Simulation summary

| Formula | Symmetry | System | Theory | Remark | Result | measured |
|---|---|---|---|---|---|---|
| FeCoB2 (iron cobalt boride) | Amm2 | uniaxially strained by +2% along [100], zero transverse strain | DFT (LDA) | - | electronic DOS in a window of about ±0.2 eV centered on the Fermi energy 0.701 states/eV per atom; ⟨v_F⟩ 1.921 10⁵ m/s; spin polarization ratio near the Fermi energy -35.56 %; maximum spin magnetic moment on a single atom 0.837 μ_B | - |
| Hf-Ta-Co-Al compound HfTaCo6Al4 | Pmm2 | - | DFT (r2SCAN) | - | total magnetic moment per atom 0.29 Bohr magnetons per atom | - |
| Rb3NiF6 (rubidium nickel fluoride) | P-1 | - | PBE+U | - | V/N 18.9 Å³/atom | - |
| ScPb2TaO6 (scandium lead tantalum oxide) | P4/mmm | optimization started from an orthorhombic Pmmm cell | DFT-PBEsol | - | V/N 13.3 Å³/atom | - |
| TiVO4 (titanium vanadium oxide) | I-4m2 | - | DFT-PBE | - | electronic DOS in a window of about ±0.2 eV centered on the Fermi energy 0.546 states/eV per atom; spin polarization ratio near the Fermi energy 95.31 %; maximum spin magnetic moment on a single atom 0.793 μ_B | - |
| MnP-type nickel monosilicide | Pnma | -1.2% (001) biaxial strain | DFT-PBEsol | - | d_max from Ni to its first coordination shell 2.672 angstrom; out-of-plane strain ε_⊥ for the (001) orientation 1.394 % | - |
| SiO2 | P6422 | +1.6% biaxial strain in the (0001) plane | Vashishta (force field) | - | V/N 13.6 Å³/atom | unstrained SiO2 (P6222): volume 13.23 Å³/atom (diffraction) |
| K2MnS2 | Ibam | on the lattice of Rb2MnS2 | DFT-PBEsol | - | maximum spin magnetic moment on a single atom 4.485 μ_B | unstrained K2MnS2 (orthorhombic K2MnS2 type, Ibam): ordered moment 2.279 μB (single crystal, for Mn, 4 K, single-crystal neutron diffraction) |
| Mg2Cd3Sn3O8 (magnesium cadmium tin oxide) | C2 | - | DFT (r2SCAN) | - | lattice parameter along the a axis 7.124 angstrom; b-axis lattice constant 8.275 angstrom; c 8.058 angstrom; density 6.082 g/cm³; mean nearest-neighbor separation 2.062 angstrom; lattice parameter β (conventional cell) 90.21 ° | - |
| LaAlH6 (lanthanum aluminum hydride) | R-3m | - | DFT-PBEsol | - | V/N 9.3 Å³/atom | - |
| FeZn13 | C2/m | - | PET-OMat-S (machine-learned potential) | - | V/N 14.7 Å³/atom | volume 14.66 Å³/atom (293 K, diffraction) |
| inverse Heusler Fe2NiSi | - | under an applied pressure of 20 GPa | DFT-PBEsol | - | lattice parameter along the a axis 5.424 angstrom; density 8.260 g/cm³; mean nearest-neighbor separation 2.349 angstrom; minimum first-shell distance around Fe 2.349 angstrom; d_max from Fe to its first coordination shell 2.349 angstrom; volume change -7.378 % | Fe2NiSi (inverse Heusler, Hg2CuTi type, F-43m) at ambient pressure: a = 5.671 Å (XRD refinement) |
| Ni2GeSi | P21/m | [100] axis strained uniaxially by -2.4% | DFT-PBEsol | - | d_max from Ge to its first coordination shell 2.772 angstrom; avg. transverse strain ε_T 0.875 % | - |
| Ta2Nb4C3 | C2/m | C2/m order with 44% unlike pairs | MACE-MPA-0 (machine-learned potential) | - | V/N 14.0 Å³/atom | - |
| Sc3NSe3 | P-62m | [11-20] axis strained uniaxially by +3% | CHGNet 0.3.0 (machine-learned potential) | - | E_strained − E_unstrained 3.412 meV/atom; σ_uniaxial (tensile > 0) 1.968 GPa | - |
| InSbS3 | R3m | - | HSE06@PBE | - | computed bandgap 1.09 eV | - |
| Cu3Au-type HfRh3 | - | -2.4% (001) biaxial strain | rev-vdW-DF2 | - | electronic DOS in a window of about ±0.2 eV centered on the Fermi energy 0.885 states/eV per atom; ⟨v_F⟩ 4.364 10⁵ m/s; E_strained − E_unstrained 19.63 meV/atom; average in-plane normal stress (+ tensile, − compressive) -8.825 GPa | - |
| Hg2SeTe | P3m1 | - | PET-OMat-S (machine-learned potential) | - | Hill shear modulus 13.13 GPa; aggregate Young's modulus Y (VRH) 35.08 GPa; C11 53.85 GPa; C12 29.63 GPa; C13 22.61 GPa; C33 62.89 GPa | - |
| Nb2W3C2N3 | P-6m2 | ε_biax = +2% in the (0001) plane, all other strains zero | DFT-PBEsol | - | electronic DOS in a window of about ±0.2 eV centered on the Fermi energy 0.264 states/eV per atom | - |
| RuCoAl2 | I4mm | - | MACE-MPA-0 (machine-learned potential) | - | Hill shear modulus 118.3 GPa; aggregate Young's modulus Y (VRH) 293.7 GPa; maximum zone-centre phonon frequency ω_max of the modelled cell 382.1 cm⁻¹; ΔE relative to the P4/mmm ordered structure (33% unlike pairs) -7.709 meV/atom; Poisson's ratio (Voigt–Reuss–Hill average) 0.242; longitudinal sound speed in the polycrystalline material 7.038 km/s | - |
| InAuS3 (indium gold sulfide) | C2/c | - | DFT-PBEsol | - | conduction-band effective mass 0.64 m_e | - |
| TiSn2SiO8 | P3m1 | under an applied pressure of 2 GPa | rigid-ion Morse (force field) | - | V/N 23.7 Å³/atom | - |
| Ba3Ti2SnO9 (barium titanium tin oxide) | Cmmm | - | DFT (r2SCAN) | - | computed bandgap 2.66 eV | - |
| zirconium orthogermanate (ZrGeO4) | P2/c | - | MACE-MPA-0 (machine-learned potential) | - | lowest Γ-point phonon frequency excluding acoustic modes (imaginary reported as negative) 82.74 cm⁻¹ | - |
| CoAl3 | Pm-3m | -1.5% uniaxial strain along [111] | DFT-PBEsol | - | computed bandgap 0.00 eV | - |
| Rb3Na2Br5 (rubidium sodium bromide) | I4/mmm | +1.5% (001) biaxial strain | r²SCAN+D3(BJ) | - | V/N 36.2 Å³/atom | - |
| 3C-gallium monophosphide | - | under an applied pressure of 4 GPa | PET-OMat-S+D3(BJ) (machine-learned potential) | - | V/N 19.3 Å³/atom | GaP (F-43m) at ambient pressure: volume 20.24 Å³/atom (diffraction) |
| Mg-Bi compound MgBi | P-6m2 | ε_biax = +2% in the (0001) plane, all other strains zero | PET-OMAD-S (machine-learned potential) | without LO-TO splitting | highest phonon wavenumber at q = 0 (without LO–TO splitting) 191 cm⁻¹ | - |
| iron platinum (FePt) | R-3m | - | DFT-PBEsol | - | V/N 13.5 Å³/atom | FePt (P4/mmm): volume 13.80 Å³/atom (diffraction) |
| RuIrSi2 (ruthenium iridium silicide) | P21 | - | DFT-PBE | doubtful: it includes the strain energy of another functional's geometry | formation energy from the elements -0.54 eV atom⁻¹ | - |
| cadmium dichloride (CdCl2) | R-3m | +1% (0001) biaxial strain | PBE+D3 | - | computed bandgap 3.32 eV | unstrained CdCl2 (R-3m): band gap 6.4 eV (single crystal, near-normal-incidence reflectance) |
| HgZnS2 | P3m1 | - | PBE+D3(BJ) | - | conduction-band effective mass 0.07 m_e | - |